Simulation summary

formula  space group  system  theory  remark  result  experiment
RuPtO4  P2_1/c  (010)-oriented surface, thickness t = 4.5 Å  TM  -  calculated band gap 0.00 eV  -
V4Ru4Ni5  I4/m  (100)-oriented surface, thickness t = 9.2 Å  HSE06  -  work function 4.25 eV  -
ZrU3S4Se4  Pm  -  HSE06  doubtful: it includes the strain energy of another functional's geometry  energy of mixing from USSe and ZrSSe in the Pnma structure 9.391 meV/atom  -
ZrTeS4  C2/m  sheet, 5 layers  HSE06+D3  -  calculated smallest direct gap 1.559 eV  -
Pt3Cu  Cmmm  -  r²SCAN+SOC  -  density of states within about 0.4 eV of the Fermi level 0.849 states/eV per atom  -
ScCuIn  P-62m  (10-10)-oriented surface, thickness t = 6.3 Å  r²SCAN+SOC  -  work function 3.83 eV  -
Hf5TaC4N2  P-3m1  -  r2SCAN  -  lattice constant a 3.238 Å; lattice constant c 15.81 Å  -
Fe5CoNi4  P4/mmm  -  r²SCAN+rVV10  -  net magnetic moment 1.86 μB/atom  -
SrAu2SnS4  I222  (100) surface, 9.7 Å film  r2SCAN  -  ionization energy 5.78 eV  -
Pd2Co2Ni2SiGe2  Pm  -  PBEsol  -  net magnetic moment 0.08 μB/atom  -
YSc3In2N6  Pm  Sn incorporated on the In sublattice (site 2 of 2), substitution level 1/4  HSE06  doubtful: it includes the strain energy of another functional's geometry  substitution energy 1.20 eV  -
Na3AlAs2  Ibam  P incorporated on the As sublattice, substitution level 1/16  r²SCAN+rVV10  doubtful: it includes the strain energy of another functional's geometry  substitution energy 0.02 eV  -
MgCoNi2C  P4/mmm  -  PBEsol  -  density of states within about 0.4 eV of the Fermi level 0.645 states/eV per atom  -
CaSbO4  P-1  -  vdW-DF-cx  doubtful: it includes the strain energy of another functional's geometry  formation energy -2.02 eV/atom  -
Cd4Pt4SiGe3  Pm  -  r2SCAN  -  formation energy -0.35 eV/atom  -
MoPt6Ni5  Cmmm  Fe incorporated on the Pt sublattice (next to 2 Mo, 6 Ni and 4 Pt), substitution level 1/18  PBEsol  -  lattice constant a 3.785 Å; lattice constant b 11.36 Å; lattice constant c 7.301 Å; mean distance from the doped site to its 12 nearest neighbours 2.595 Å; change in volume per atom -0.701 %  -
Ni7Cu3  C2/m  (110)-oriented surface, thickness t = 10.1 Å  HSE06  -  calculated band gap 0.00 eV  -
CoRhSb4  Pc  -  PET-OMat-S (machine-learned potential)  -  transverse speed of sound in a polycrystal 2.554 km/s; elastic Debye temperature 304.4 K  -
FrKCl2  R-3m  neutral vacant Cl site, 28-site supercell, all Δμ = 0 relative to the elemental phases  r2SCAN  -  formation energy 4.68 eV  -
Ba2IrZnO6  Fm-3m  S incorporated on the O sublattice, 16.7% S-doped  AM05+U  not the ground state  net spin moment of the cell 2.99 μB; largest spin moment on one atom 1.349 μB  -
Y6In2N  Fm-3m  (111)-oriented surface, thickness t = 16.6 Å  HSE06  -  work function 3.59 eV  -
Ni2AuCu8  C2/m  (001)-oriented surface, thickness t = 11.0 Å  r2SCAN  -  mean distance to the nearest neighbour 2.454 Å; distance between the film's outermost nuclei 10.47 Å; shortest distance between two atoms 2.416 Å  -
K3TiCl6  R-3  -  LDA  -  net magnetic moment 0.10 μB/atom  -
Ca2AuBi  Fm-3m  (110)-oriented surface, thickness t = 7.9 Å  r2SCAN  -  mean distance to the nearest neighbour 3.167 Å; distance between the film's outermost nuclei 5.703 Å; shortest distance between two atoms 3.062 Å  -
MnFeB3  Cmcm  (001)-oriented surface, thickness t = 10.3 Å  PBEsol  -  work function 5.48 eV  -
CsHF  C2/m  -  HSE06  -  calculated widest gap near the Fermi level 7.139 eV; calculated gap between filled and empty levels 7.139 eV  -
WPt8  I4/mmm  Pd incorporated on the Pt sublattice (next to 10 Pt and 2 W), substitution level 1/24  r²SCAN+SOC  -  density of states within about 0.4 eV of the Fermi level 0.780 states/eV per atom  -
Ni3V2O8  Cmce  Sb substituting for Ni (site 1 of 2), 1 in 6  HSE06  doubtful  calculated widest gap near the Fermi level 0.887 eV; calculated gap between filled and empty levels 0.000 eV; net spin moment of the cell 7 μB; largest spin moment on one atom 1.701 μB  undoped Ni3V2O8 (Kagome staircase, Cmce): band gap 2.29 eV (single crystal, 300 K, optical absorption)
RuPt5  Amm2  -  SevenNet-0 (machine-learned potential)  -  bulk modulus 242 GPa  -
In2Si2O7  Fd-3m  Ir incorporated on the In sublattice, substitution level 1/8  HSE06  -  substitution energy 3.41 eV  -
Nb4Rh4As3P  Pm  -  r2SCAN  -  mean distance from P to its 9 nearest neighbours 2.553 Å; mean distance from As to its 9 nearest neighbours 2.618 Å  -
MnGaGe  I4/mmm  (001) surface, 17.2 Å film  PBEsol  -  calculated band gap 0.00 eV  -